1. orthorhombic perovskite calcium zirconate: r2SCAN0 volume 12.7 Å³/atom; vs experiment: volume = 12.87 Å³/atom (diffraction)
2. karelianite (vanadium sesquioxide): revPBE volume 10.1 Å³/atom; vs experiment: volume = 9.88 Å³/atom (diffraction)
3. Mo₂BC (molybdenum borocarbide) [No. 63]: LAK volume 10.6 Å³/atom
4. BaSn2S5 [Pccn]: PBE volume 26.7 Å³/atom; vs experiment: volume = 25.21 Å³/atom (293 K, diffraction)